Calculated properties

1. SnS2 [C2/m]: N12-SX theoretical widest gap near the Fermi level 3.236 eV, theoretical gap between filled and empty levels 3.236 eV; vs expt.: SnS2 (hexagonal, P-3m1): band gap = 2.22 eV (300 K)
2. Al$_3$Ge$_2$La [P6$_3$/mmc, No. 194], neutral Al$_\text{La}$, cell size N$_{atoms}$ = 48: PBEsol density of states within about 0.4 eV of the Fermi level 0.444 states/eV per atom
3. IrRh$_4$ [R$\bar{3}$m, No. 166], Co$_\text{Rh}$ (next to 3 Ir and 9 Rh), 1 out of 28: PBEsol substitution energy 0.25 eV
4. B$_2$NP [Pmn2$_1$, No. 31]: PET-MAD-S 1.6 (machine-learned potential) (remark: without LO-TO splitting) top optical phonon 1025 cm-1
5. CaGa$_2$PdPt [I$\bar{4}$m2, No. 119], Al$_\text{Ga}$, 1 out of 10: HISS density of states within about 0.4 eV of the Fermi level 0.397 states/eV per atom
6. ZrNbGa [I4/mmm], Zn substituting for Ga, 1 in 10: BEEF-vdW density of states within about 0.4 eV of the Fermi level 0.823 states/eV per atom
7. CdHg6ZnS8 [P-42m], neutral S vacancy (next to 3 Hg and 1 Zn), 32-atom cell, from the pure elements: HSE06 (remark: doubtful: it includes the strain energy of another functional's geometry) defect formation energy 1.83 eV
8. CaS$_8$SrY$_4$ [R3m, No. 160], neutral Sr$_\text{Y}$ (6-fold site), 28-atom supercell, referenced to the pure elements: r²SCAN defect formation energy 2.83 eV
9. ZrNbTe4 [C2/m]: SG4 density of states within about 0.4 eV of the Fermi level 0.577 states/eV per atom
10. B1 NpTe (110), film 4.3 angstroms in thickness: HSE06 work function 3.42 eV
11. As$_4$CaY$_2$Zr [P2/m, No. 10], La$_\text{Ca}$, 1 out of 4: r²SCAN lattice constant a 7.028 Å, lattice constant b 4.067 Å, lattice constant c 7.097 Å, mean distance from the doped site to its 6 nearest neighbours 2.943 Å, change in volume per atom 1.024 %
12. BaHfN$_4$W (100) [P2$_1$/m, No. 11], film 10.8 angstroms in thickness: PBEsol electron affinity 3.41 eV
13. Ta2Mo2S7Te [P3m1], neutral Ta-on-Mo antisite (site 2 of 2), 36-atom cell, from the pure elements: SCAN+rVV10 (remark: doubtful: it includes the strain energy of another functional's geometry) defect formation energy -0.65 eV
14. Ni$_2$PdPtSi$_2$ [P4mm, No. 99]: r²SCAN lattice constant a 3.544 Å, lattice constant c 6.015 Å
15. IrCuZnGa [I-4m2]: r2SCAN+SOC theoretical band gap 0.00 eV
16. Ni$_3$O$_6$Pt [R3, No. 146], neutral Cu$_\text{i}$, cell size N$_{atoms}$ = 40: PBEsol (remark: doubtful: the cell isn't fully relaxed) net spin moment of the cell 1 μB, largest spin moment on one atom 1.214 μB
17. PdAuAg6 [P-6m2]: r²SCAN lattice constant a 5.760 Å, lattice constant c 4.727 Å
18. Cd$_3$Hg$_3$MgTe$_7$ [Cm, No. 8]: HSE06 theoretical widest gap near the Fermi level 0.843 eV, theoretical gap between filled and empty levels 0.843 eV
19. Co$_5$MnZn$_2$ (100) [I4/mmm, No. 139], film 6.0 angstroms in thickness: HSE06 density of states within about 0.2 eV of the Fermi level 0.256 states/eV per atom, spin polarisation near the Fermi level 18.44 %, largest spin moment on one atom 3.929 μB
20. Zn2Sn2PBi3 [C2]: PET-OMAD-S (machine-learned potential) energy of formation 0.05 eV/atom
21. PtS$_{10}$Sn$_2$Zr$_2$ [P3m1, No. 156], neutral V$_\text{S}$ (site 7 of 10), cell size N$_{atoms}$ = 45: r2SCAN+D3(BJ) mean outward shift of the defect site's first shell of neighbours 0.048 Å, largest shift of a host atom 0.643 Å
22. Al$_3$Ga$_3$N$_4$P$_2$ [P3m1, No. 156], neutral V$_\text{N}$ (site 3 of 4), cell size N$_{atoms}$ = 36: r2SCAN+D3(BJ)-ATM density of states within about 0.4 eV of the Fermi level 0.111 states/eV per atom
23. Mo$_5$Nb$_6$Ru [Immm, No. 71]: rev-vdW-DF2 theoretical band gap 0.00 eV
24. BaMgPtGe2 [I-4m2], (100) surface, 6.6 Å film: r2SCAN+SOC density of states within about 0.2 eV of the Fermi level 0.548 states/eV per atom
25. AuCu$_2$Y$_4$Zn [R$\bar{3}$m, No. 166]: BLYP (remark: doubtful: it includes the strain energy of another functional's geometry) energy of formation -0.47 eV/atom
26. Bi$_3$Se$_2$TeY$_6$ [C2/m, No. 12]: r²SCAN density of states within about 0.4 eV of the Fermi level 0.417 states/eV per atom
27. GeMgPbSe$_4$Sn [Imma, No. 74]: r²SCAN theoretical band gap 0.00 eV
28. Ba$_4$Ca$_3$Sr$_2$ [C2/m, No. 12]: r²SCAN shortest distance between two atoms 4.033 Å
29. PbCGe2Si6 [Cm]: r²SCAN energy of mixing from CGeSi3 and PbGeSi3 in the Imm2 structure 75.73 meV/atom
30. Cu$_3$GeO$_4$ [Pmn2$_1$, No. 31]: MACE-MPA-0 (machine-learned potential) (remark: without LO-TO splitting) top optical phonon 689 cm-1
31. Pb$_2$SeTe (100) [I4$_1$/amd, No. 141], film 6.3 angstroms in thickness: HISS+SOC theoretical smallest direct gap 1.405 eV; vs expt.: bulk PbSe0.5Te0.5 (alloy, Fm-3m): band gap = 0.3 eV (300 K, optical gap)
32. Al$_2$CMo$_3$ [P4$_1$32, No. 213], Si$_\text{Al}$, 1 out of 8: SCAN (remark: doubtful: it includes the strain energy of another functional's geometry) substitution energy 0.24 eV